Calculated properties

r²SCAN predicts that Co4FePr (P-6m2) has a mean atomic volume of 15 Å^3/atom.
GGA-PBE predicts that Ca2BeF6 (C2/c) has a heat of formation of -3.7 eV atom⁻¹.
r2SCAN+rVV10 gives Cs4NbSbCl12 (P4/mmm) a mean atomic volume of 30 Å^3/atom.
GGA-PBE gives HfRb4S4 (P-42_1c) a mean atomic volume of 36 Å^3/atom.
HSE gives Rb2LiVO4 (Cmc21) a calculated energy band gap of 5.6 eV. Experiment gives it an optical gap of 3.8 eV (at an unstated temperature, by diffuse reflectance, on a polycrystalline sample).
r²SCAN gives Au2Li8S5 (I4/m) a heat of formation of -1.2 eV atom⁻¹.
r2SCAN+rVV10 predicts that InNaS2 (P2/m) has a mean atomic volume of 20 Å^3/atom. When InNaS2 (R-3m) is measured, the volume is 20.76 Å³/atom (diffraction).
PBE0 predicts that Li2CO3 (P61) has a heat of formation of -2.0 eV atom⁻¹. As measured, Li2CO3 (C2/c) has a formation enthalpy of -1215.9 kJ/mol, or -2.1003 eV/atom (298 K).
r²SCAN gives AlGdSi (I4_1md) a bulk modulus B0 of 90 GPa.
r2SCAN+rVV10 gives MnU2O6 (Immm) a total magnetic moment per atom of 0.0 μ_B/atom.
GGA-PBE gives Au4BaU (P6/mmm) a ρ of 12.42 g/cm3, a signed distance to the hull of all other phases (positive above) of 81 meV atom⁻¹, a cohesion energy of 3.85 eV atom⁻¹ and a DOS at the Fermi level of 1.28 per eV per atom.
r2SCAN+rVV10 predicts that RaIBr (P4/nmm) has a heat of formation of -2.3 eV atom⁻¹.